[evGW@r2SCAN] tetragonal SrCuSeF in P4/nmm, tetragonal: calculated smallest direct gap = 2.868 eV [experiment: SrCuSeF (P4/nmm): band gap 2.8 eV (film, UV-vis-NIR optical transmission)]
[DFT-LDA] hexagonal Hf₃IrPdIn₃ in P6̄, hexagonal: density of states within about 0.2 eV of the Fermi level = 0.408 states/eV per atom
[DFT-LDA] cubic TiPtPb in F4̄3m, cubic, on the lattice of HfPtPb: shear modulus (Hill average) = 42.15 GPa, Young's modulus (Hill average) = 111.4 GPa, elastic constant C11 = 152.1 GPa, elastic constant C12 = 79.85 GPa, elastic constant C44 = 46.71 GPa
[MACE-MPA-0 (machine-learned potential)] In2TeS in P4/mmm: formation energy = -0.30 eV/atom
[GGA-PBEsol] cubic Ba₂AlNbO₆ in Fm3̄m, cubic: static dielectric constant = 25.6
[r2SCAN meta-GGA] rhombohedral TlBiSTe in R3m, rhombohedral, on the lattice of KBiSTe: calculated smallest direct gap = 0.837 eV
[r2SCAN meta-GGA] orthorhombic Cs₃NbO₄ in Imm2, orthorhombic (remark: doubtful): hole mass (harmonic mean over directions) = 5.060 m_e
[MN15] monoclinic C₂₈H₁₈N₂O₂ in P2₁/c, monoclinic, at 3 GPa: calculated band gap = 2.25 eV [experiment: C28H18N2O2 (P21/c): optical gap 1.7 eV (film, UV-vis absorption edge)]
[DFT-LDA] ScAgCu2F8 in I-4, +3.6% biaxial strain in the (001) plane (remark: doubtful): largest spin moment on one atom = 0.705 μB
[GGA-PBEsol] monoclinic CoAg₃Au₂Sn₈ in Pm, monoclinic: formation energy = -0.08 eV/atom
[r2SCAN+D3(BJ)] monoclinic C₆H₄S₄ in P2₁/c, monoclinic, at 3 GPa: lattice constant a = 13.09 Å, lattice constant b = 3.645 Å, lattice constant c = 17.29 Å, density = 2.063 g/cm³, mean distance to the nearest neighbour = 1.303 Å, shortest distance from S to its first shell of neighbours = 1.731 Å
[GGA-PBEsol] Pd3PtCu4 in P4/mmm, P4/mmm order with 33% unlike pairs: volume = 13.0 Å³/atom
[HSE06 hybrid DFT] chalcopyrite CuAlS₂, -0.5% biaxial strain in the (001) plane: electron effective mass = 0.23 m_e [experiment: unstrained CuAlS2 (I-42d): electron mass 0.12 m_e (single crystal, exciton reflectivity analysis)]
[AM05] trigonal Ti₃Si₅C₈ in P3m1, trigonal: calculated smallest direct gap = 0.715 eV
[TM] rhombohedral SrCu₆F₈ in R3̄, rhombohedral: calculated smallest direct gap = 0.421 eV
[HSE06 hybrid DFT] tetragonal La₂MnZnAs₂S₂ in P4̄m2, tetragonal, +1% biaxial strain in the (100) plane, other dimensions held: calculated band gap = 0.90 eV
[GGA-PBEsol] tetragonal LiLa₂CuO₂S₂ in P4̄m2, tetragonal: lowest optical phonon at the zone centre (negative if imaginary) = 75.36 cm⁻¹, mean electronic relative permittivity = 6.523, long-wavelength refractive index (mean over directions) = 2.554, birefringence (extraordinary less ordinary index) = -0.132
[HSE12s] rhombohedral KBa₂O₆I in R3̄, rhombohedral (remark: doubtful: the cell's symmetry or starting geometry may have kept it from a lower structure): calculated smallest direct gap = 5.555 eV
[GGA-PBEsol] triclinic TeSe₃O in P1, triclinic, +4.5% uniaxial strain along [010], other dimensions held: electron effective mass = 0.61 m_e
[GGA-PBEsol] tetragonal V₇Ru in I4/mmm, tetragonal, -3% uniaxial strain along [001]: volume = 12.7 Å³/atom
[v2-sregTM] RuNiPt6 in I4/mmm: density of states within about 0.2 eV of the Fermi level = 1.524 states/eV per atom
[r2SCAN meta-GGA] tetragonal Ta₅Mn₄Rh in P4/mmm, tetragonal: density = 14.08 g/cm³, mean distance to the nearest neighbour = 2.638 Å, lattice constant a = 3.049 Å, mean distance from the Rh site to its 8 nearest neighbours = 2.763 Å
[optB88-vdW] hexagonal ordered Cu₅Al₀.₅In₀.₅ in P6̄2m, hexagonal: density of states within about 0.4 eV of the Fermi level = 0.278 states/eV per atom
[GGA-PBEsol] monoclinic Mg₃ZnGe₈O₂₀ in Pm, monoclinic: volume = 10.1 Å³/atom
[r2SCAN meta-GGA] cubic MgHfPtZn in F4̄3m, cubic: lattice constant a = 6.463 Å, density = 11.40 g/cm³, mean distance to the nearest neighbour = 2.799 Å
[HSE06 hybrid DFT] monoclinic Y₂C₃N₆ in C2/m, monoclinic: calculated band gap = 3.63 eV
[PET-MAD-S 1.6 (machine-learned potential)] tetragonal Au₂CdSiS₄ in I4̄2m, tetragonal (remark: without LO-TO splitting): highest zone-center phonon = 470 cm-1
[GGA-PBEsol] Mn5ZnGa4 in P4/mmm: formation energy = -0.11 eV/atom
[B3LYP] rhombohedral Ga₄Al₃As₇ in R3, rhombohedral, at 2 GPa (remark: doubtful: the result may owe much to the strain of another method's geometry): calculated smallest direct gap = 2.490 eV
[GGA-PBEsol] tetragonal K₂ZrF₄Br₂ in I4/mmm, tetragonal: bulk modulus = 17 GPa
[MACE-MPA-0 (machine-learned potential)] monoclinic KRb₂Ag₃O₆ in C2/m, monoclinic, C2/m order with 33% unlike pairs: formation energy = -0.76 eV/atom
[r2SCAN meta-GGA] cubic MgMo₅S₈ in F4̄3m, cubic: bulk modulus = 131 GPa